Calculated properties

Within r2SCAN+rVV10, Cl2 Ga2 La5 O4 Si2 (P-4m2) is found to have a bulk modulus of 77 GPa.
Hf10Ge6N (P-31m) (no spin) was studied in r²SCAN, where its ρ equals 11.34 g cm⁻³, its E_coh per atom equals 5.72 eV atom⁻¹ and its density of states at the Fermi energy equals 0.592 per eV per atom.
Within r²SCAN, Mn1 Ni2 (C2/m) is found to have a maximum on-site magnetic moment of 3.56 μ_B, a magnetization of 0.98 T, an unsigned degree of spin polarisation at EF of 30 % and an energy of the lowest non-ferromagnetic order relative to the ferromagnetic state of -17 meV per magnetic atom.
tetragonal BaTiO3 (P4mm) was studied in HSE06 with spin-orbit coupling where it matters, at 300 K, where its electron density-of-states effective mass (HSE06) equals 1.18 m0.
Within r²SCAN, Cs2SnS3 (C2/c) is found to have a formation energy per atom of -1.1 eV atom⁻¹.
Within r²SCAN, Y4CoIr3Al4 (Pm) is found to have a maximum on-site magnetic moment of 1.00 μ_B, a magnetization of 0.00 T, an unsigned degree of spin polarisation at EF of 0.00 % and an energy of the lowest non-ferromagnetic order relative to the ferromagnetic state of -38 meV per magnetic atom.
Within r2SCAN+U, Hg1 Ni1 O8 Pt3 (R-3m) is found to have a calculated band gap Eg of 1.3 eV.
As1 Hf3 N3 (P-31m) was studied in HSE, where its formation energy per atom equals -1.4 eV atom⁻¹.
Within r2SCAN+rVV10, Ru2ZnSn (Fm-3m) (remark: the magnetic order is undecided) is found to have a net magnetization of 0.1 μB per atom.
When AuZn (Pm-3m) is measured, the bulk modulus is 131.5 GPa (single crystal, from measured elastic constants). CsCl-type AuZn was studied in r²SCAN, where its bulk modulus equals 137 GPa.
As4 Be1 Sn2 Zn1 (I-4) was studied in r²SCAN, where its atomic volume equals 24 Å3/atom.
Cd1 S1 Se1 Zn1 (R3m) was studied in r²SCAN, where its formation energy per atom equals -0.8 eV atom⁻¹.